DFT results

TPSS run on SnSi5C6 in P3m1, No. 156, under uniaxial strain of +3% in the [0001] direction finished: calculated band gap = 0.5 eV
rSCAN run on Al2Ga2AsPSb2 in Pm, No. 6 finished: volume = 25 Å³ per atom
DFT-PBE run on La2SSe2 in P-6m2, No. 187 finished: electron effective mass = 0.90 electron masses
DFT-PBEsol run on Y5Ni2Bi in I4/mcm, No. 140, +1.2% (001) biaxial strain finished: lattice constant a = 7.690 Å, lattice constant c = 13.12 Å, density = 6.597 g/cm³, mean distance to the nearest neighbour = 2.907 Å, shortest distance from Ni to its first shell of neighbours = 2.827 Å, longest distance from Ni to its first shell of neighbours = 3.015 Å
PET-OMat-S (machine-learned potential) run on CuRuMoNi in F-43m, No. 216 finished: formation energy = 0.2 eV per atom
HSEsol run on galaxite (MnAl2O4) finished: calculated smallest direct gap = 4.506 eV, largest spin moment on one atom = 4.493 μB; vs experiment: ordered moment 3.91 μB (cubic, for Mn, 4.2 K)
WC run on alpha-LiAlO2 in R-3m, No. 166, -1% (0001) biaxial strain finished: lowest optical phonon at the zone centre (negative if imaginary) = 273.7 cm⁻¹
DFT-PBEsol run on chalcopyrite MgSiN2 finished: hole mass (harmonic mean over directions) = 1.423 m_e
PET-OMAD-S (machine-learned potential) run on spinel MgGa2O4, ε_biax = +2% in the (001) plane, all other strains zero finished: energy relative to the unstrained cell = 9.044 meV/atom, mean in-plane stress, positive in tension = 6.641 GPa
PET-MAD-S 1.6 (machine-learned potential) run on Zn5S2Se2Te in I4mm (remark: without LO-TO splitting) finished: highest zone-center phonon = 331 cm⁻¹
DFT (LDA) run on ordered Ta0.5Nb0.5Al3 in C2/m, No. 12 (remark: doubtful: it includes the strain energy of another functional's geometry) finished: formation energy = -0.4 eV per atom
AM05 run on InGaAlN3 in P3m1, No. 156 finished: electron effective mass = 0.14 electron masses
rSCAN run on zinc-blende GeC in F-43m, No. 216 finished: calculated band gap = 1.9 eV
PBE+D3(BJ) run on Janus SnSSe, under 0.5 GPa (remark: doubtful) finished: mean electronic relative permittivity = 10.61
DFT-PBE run on BaNi2PAs in P4mm, No. 99, in the ferromagnetic phase finished: magnetic moment = 0.1 μB per atom
PET-OMat-S (machine-learned potential) run on Ga3AlAs4 in I-42m, +1.5% biaxial strain in the (100) plane, other dimensions held (remark: without LO-TO splitting) finished: highest zone-center phonon = 331 cm⁻¹
PBE0 run on Ba4Nb2O9 in P63/m, No. 176, +0.8% (0001) biaxial strain finished: calculated band gap = 5.9 eV
GLLB-SC run on cubic Na2WO4 finished: calculated band gap = 7.6 eV
DFT-PBEsol run on KLi2BN2 in I4/mmm, No. 139 finished: electron effective mass = 0.50 electron masses
DFT-PBEsol run on GdRu2Pb2 in I4/mmm, No. 139 finished: magnetic moment = 1.4 μB per atom
DFT-PBE run on β-Si3N4, under uniaxial strain of -0.5% in the [0001] direction finished: lattice constant a = 7.668 Å, lattice constant c = 2.911 Å, density = 3.144 g/cm³, mean distance to the nearest neighbour = 1.743 Å, shortest distance from Si to its first shell of neighbours = 1.742 Å, longest distance from Si to its first shell of neighbours = 1.747 Å; vs experiment: unstrained Si3N4 (β, P63/m): a = 7.595 Å, density 3200 kg/m³
DFT-r2SCAN run on PdPb2 in I4/mcm, at 1.5 GPa finished: calculated band gap = 0.0 eV; vs experiment: PdPb2 (I4/mcm) at ambient pressure: band gap 0 eV (a metal, no gap)
DFT-PBEsol run on BaCuGaP2 in I-4m2, No. 119 finished: formation energy = -0.6 eV per atom
DFT (LDA) run on Sn2GeSi in P-4m2, at 1.5 GPa finished: lowest optical phonon at the zone centre (negative if imaginary) = 59.18 cm⁻¹
DFT-PBEsol run on AlN, [11-20] axis strained by +3%, remaining dimensions unchanged finished: hole mass (harmonic mean over directions) = 0.638 m_e, energy relative to the unstrained cell = 10.51 meV/atom, uniaxial stress, positive in tension = 10.66 GPa
DFT-r2SCAN run on CaZn3O4 in I-42m, No. 121, under uniaxial strain of +1% in the [100] direction finished: calculated smallest direct gap = 1.895 eV
DFT-PBEsol run on Cd2ZnS2Se in Imm2, No. 44 finished: volume = 24 Å³ per atom
MS2 run on CuBiCl4 in R-3m, No. 166 (remark: doubtful) finished: hole mass (harmonic mean over directions) = 1.623 m_e
WC run on MgCaO2 in R-3m, No. 166 finished: hole mass (harmonic mean over directions) = 0.877 m_e
MACE-MPA-0 (machine-learned potential) run on InGa2AlO6 in R3, No. 146 finished: shear modulus (Hill average) = 84.92 GPa, Young's modulus (Hill average) = 220.7 GPa, elastic constant C11 = 334.8 GPa, elastic constant C12 = 148.6 GPa, elastic constant C13 = 103.8 GPa, elastic constant C33 = 284.6 GPa
DFT (LDA) run on antifluorite Mg2Ge in Fm-3m, No. 225 finished: formation energy = -0.3 eV per atom; vs experiment: formation enthalpy -115 kJ/mol (CaF2 type (C1), 298 K)
MACE-MPA-0 (machine-learned potential) run on CoNiCu in P3m1, No. 156 finished: formation energy = 0.1 eV per atom